tetragonal BaAuGaSn2 (I4mm)
functional: PBEsol
elastic modulus C33: 89.30 GPa
elastic modulus C44: 38.24 GPa
isotropically averaged Drude plasma energy: 5.009 eV
in-plane Drude plasma frequency: 5.568 eV
intraband plasma frequency ω_p (E ∥ c): 3.644 eV
orientationally averaged ρλ figure of merit: 17.55 10⁻¹⁶ Ω m²

Ag2CdSiS4 (Pmn21)
functional: PET-OMAD-S+D3(BJ) (machine-learned potential)
B_0: 68 GPa

monoclinic SrMoF6 (C2/m), (100)-plane biaxial strain: +1.5%, cell clamped out of plane
functional: HSE06
magnetic moment per atom: 0.2 μB per atom

CuAu-ordered CuInS2 (P-4m2)
functional: PET-OMAD-S (machine-learned potential)
lowest optical phonon frequency at Γ (imaginary shown as negative): 59.94 cm⁻¹
lattice thermal conductivity (κ_xx + κ_yy + κ_zz)/3 at room temperature: 8.631 W m-1 K-1
phonon thermal conductivity κ_ph in the plane normal to c at room temperature: 9.589 W m-1 K-1
κ_L along the c axis at room temperature: 6.714 W m-1 K-1
average lattice thermal conductivity of the isotopically pure crystal at room temperature: 8.681 W m-1 K-1
experiment: CuInS2 (chalcopyrite, I-42d): thermal conductivity 0.037 W/(cm K)

tetragonal SrPt2B2C (I4/mmm)
functional: AM05
remark: doubtful: it includes the strain energy of another functional's geometry
ΔH_f: -0.5 eV atom⁻¹

GaAlPSb (Pmm2)
functional: LDA
B_0: 71 GPa

cubic ordered Mg0.25Hg0.75Te (P-43m)
functional: r²SCAN
computed E_g (direct): 0.336 eV

NaCl-type MgTe
functional: HSE06
computed band gap: 1.0 eV
experiment: MgTe (F-43m): band gap 3.5 eV (quoted in the Experimental column of Table 1)

orthorhombic K2PdF3Br (Amm2)
functional: AM05
mean atomic volume: 21 Å3/atom

Ti4ZnInN2 (P-6m2), -1% uniaxial strain along [1-100]
functional: PBEsol
electronic density of states near the Fermi level (within about 0.2 eV): 0.476 states/eV per atom
energy difference ΔE with respect to the unstrained lattice: 0.980 meV/atom
σ_uniaxial (tensile > 0): -2.353 GPa

trigonal Cd2Zn4S3Se3 (P3m1), (10-10)-plane biaxial strain: +1%, cell clamped out of plane
functional: PET-OMAD-S (machine-learned potential)
energy difference ΔE with respect to the unstrained lattice: 2.034 meV/atom
direction-averaged in-plane stress σ_ip (positive for tension): 1.415 GPa

hexagonal Sc2GeTe (P6_3/mmc)
functional: PBEsol
mean atomic volume: 22 Å3/atom

trigonal Sn2PtS3Se3 (P3m1), uniaxial strain ε = +2.4% along [0001]
functional: r²SCAN+rVV10
mean atomic volume: 24 Å3/atom

tetragonal Hf4GaPb (I422), same cell size and shape as Hf4AlPb
functional: PBEsol
computed band gap: 0.0 eV

tetragonal VPd7 (I4/mmm), uniaxial strain ε = +2% along [110]
functional: PET-OMAD-S (machine-learned potential)
lowest optical phonon frequency at Γ (imaginary shown as negative): 106.8 cm⁻¹

SrBaPCl (P3m1)
functional: LDA (VWN)
average electron effective mass: 0.31 m_e